Simulation summary

rhombohedral perovskite CrLaO3 | HSE06 (remark: not the ground state) | cell volume per atom: 11.7 A^3/atom [expt.: volume = 11.79 Å³/atom (diffraction)]
CGaLu3 (Pm-3m) | PBEsol+U | cell volume per atom: 20.2 A^3/atom
Mg7ZnSn4 (P-43m) | LDA | cell volume per atom: 24.2 A^3/atom
Al2C3Ta (P-3m1) | PET-OMat-S (machine-learned potential) | cell volume per atom: 10.4 A^3/atom
BrF3PdRbTl (Pm) | r²SCAN0 | cell volume per atom: 22.4 A^3/atom
BaO4Sr3 (Pm-3m) | r2SCAN | cell volume per atom: 18.4 A^3/atom
Hg6S2SeTe3 (P1) | r2SCAN | cell volume per atom: 31.1 A^3/atom
Cd4S5Sn (I4/mmm), at 1 GPa | HSE06 | cell volume per atom: 20.8 A^3/atom
O4TiZn2 (Fd-3m) | LDA | cell volume per atom: 10.3 A^3/atom [expt.: O4TiZn2 (P4322): volume = 10.81 Å³/atom (diffraction)]
SrCu4P2 (R-3m) | MACE-MPA-0 (machine-learned potential) | cell volume per atom: 16.0 A^3/atom
AlCoSb (F-43m) | r2SCAN | cell volume per atom: 16.6 A^3/atom
AlAs2Ga3Sb2 (Pmm2), -0.8% biaxial strain in the (100) plane | rev-vdW-DF2 | cell volume per atom: 26.6 A^3/atom
PbBiVO5 (P-1), at 7.5 GPa | r2SCAN | cell volume per atom: 13.8 A^3/atom
As2Bi4GaIn5 (C2) | PET-OMat-S (machine-learned potential) | cell volume per atom: 35.3 A^3/atom
Hg7Se6Te (R3m), at 2 GPa | LDA | cell volume per atom: 28.0 A^3/atom
Cd3Se2Te (C222) | PET-OMAD-S+D3(BJ) (machine-learned potential) | cell volume per atom: 29.1 A^3/atom
OPt (P42/mmc) | PBEsol | cell volume per atom: 12.7 A^3/atom [expt.: volume = 12.34 Å³/atom (diffraction)]
GeHf3O8 (I-42m) | r2SCAN | cell volume per atom: 10.8 A^3/atom
AsIn4N3 (Pmm2) | PBEsol | cell volume per atom: 18.0 A^3/atom
Cu4ScTiZr6 (I4mm), -1.2% biaxial strain in the (001) plane | HSE06 | cell volume per atom: 18.7 A^3/atom
C4Sc4Ti (I4/m) | PBEsol | cell volume per atom: 13.3 A^3/atom
BGaN2 (P-4m2) | r²SCAN+D3(BJ) | cell volume per atom: 8.5 A^3/atom
NTa (P-62m), at 4 GPa | HSE06 | cell volume per atom: 11.1 A^3/atom [expt.: NTa (P-62m) at ambient pressure: volume = 11.34 Å³/atom (diffraction)]
Al2InN4Sc (P2/m) | r2SCAN | cell volume per atom: 10.1 A^3/atom